Task: estimate the DFT-PBEsol result for Al₂SeSTe in Cc, #9.
Answer: computed band gap 2.46 eV

Task: estimate the DFT-HSE06 result for MgZnLa<sub>4</sub>N<sub>4</sub> in Cmmm.
Answer: computed band gap 0.00 eV

Q: What does DFT (LDA) give for Zr<sub>3</sub>Hf<sub>2</sub>AlC<sub>2</sub> in P3m1 (constrained to the Zr<sub>3</sub>Ta<sub>2</sub>AlC<sub>2</sub> lattice)?
A: The computed band gap is 0.00 eV.

Task: estimate the AM05 result for Mg<sub>2</sub>YPd<sub>2</sub> in I4/mmm (constrained to the Mg<sub>2</sub>YNi<sub>2</sub> lattice).
Answer: computed band gap 0.00 eV

Q: What does SOGGA give for trigonal Se in P3121 (-3% biaxial strain in the (0001) plane, other dimensions held)?
A: The computed band gap is 0.68 eV.
As measured, unstrained Se (P3121) has a band gap of 1.8 eV (298 K).

Task: estimate the DFT-PBEsol result for CaMnF6 in R-3 (+1% biaxial strain in the (0001) plane).
Answer: computed band gap 2.42 eV

Task: estimate the optB88-vdW result for PtTe in R-3m.
Answer: computed band gap 0.00 eV
In the lab, it shows a band gap of 0 eV (a metal, no gap).

Task: estimate the DFT-HSE06 result for Ta<sub>2</sub>Mo<sub>2</sub>CN in Pm.
Answer: computed band gap 0.00 eV

Q: What does DFT-HSE06 give for Ag2GeSTe2 in P3m1?
A: The computed band gap is 0.00 eV.

Task: estimate the BLYP result for NaYSeTe in R3m.
Answer: computed band gap 1.38 eV

Q: What does r²SCAN+SOC give for HfAg<sub>5</sub> in P4/mmm (biaxially strained by +2% in the (001) plane, cell otherwise fixed)?
A: The computed band gap is 0.00 eV.

Task: estimate the PBE0 result for BaGa2Se2Te2 in Cccm.
Answer: computed band gap 2.61 eV

Task: estimate the SOGGA result for ZnTe in P6<sub>4</sub>22.
Answer: computed band gap 0.54 eV
In experiments on ZnTe (phase not stated), the band gap is 2.25 eV (direct, mainly room-temperature values).

Q: What does DD-RSH-CAM give for SnZn<sub>4</sub>Se<sub>5</sub> in Imm2 (+1% biaxial strain parallel to (001))?
A: The computed band gap is 1.57 eV.

Q: What does r²SCANh give for In5P3As2 in R3m?
A: The computed band gap is 0.99 eV.
In experiments on In5P3As2 (alloy, F-43m), the band gap is 0.93 eV (film, 4 K, photoluminescence).

Task: estimate the rSCAN result for Pd<sub>2</sub>CuAl<sub>3</sub> in P-3m1.
Answer: computed band gap 0.00 eV

Q: What does PBE0@PBE give for CdZn<sub>2</sub>S<sub>3</sub> in P3m1?
A: The computed band gap is 3.31 eV.

Q: What does HISS+SOC give for BaSrAg<sub>2</sub>Se<sub>3</sub> in Cm?
A: The computed band gap is 2.18 eV.

Task: estimate the HLE17 result for In<sub>3</sub>As<sub>2</sub>Sb in Imm2.
Answer: computed band gap 0.00 eV

Task: estimate the sX-LDA result for InAl<sub>4</sub>SbAs<sub>4</sub> in Imm2 (+1.5% biaxial strain parallel to (001)).
Answer: computed band gap 1.22 eV

Task: estimate the HISS result for Mg<sub>2</sub>PbSiP<sub>4</sub> in I-4.
Answer: computed band gap 2.00 eV

Task: estimate the r²SCAN+SOC result for Co<sub>2</sub>Fe<sub>7</sub> in P-31m.
Answer: computed band gap 0.00 eV

Q: What does RS-DDH give for MgAt2 in P42/nmc?
A: The computed band gap is 3.84 eV.

Task: estimate the DFT-PBEsol result for La<sub>3</sub>LuN<sub>2</sub>Se<sub>2</sub>F<sub>2</sub> in Cm.
Answer: computed band gap 1.65 eV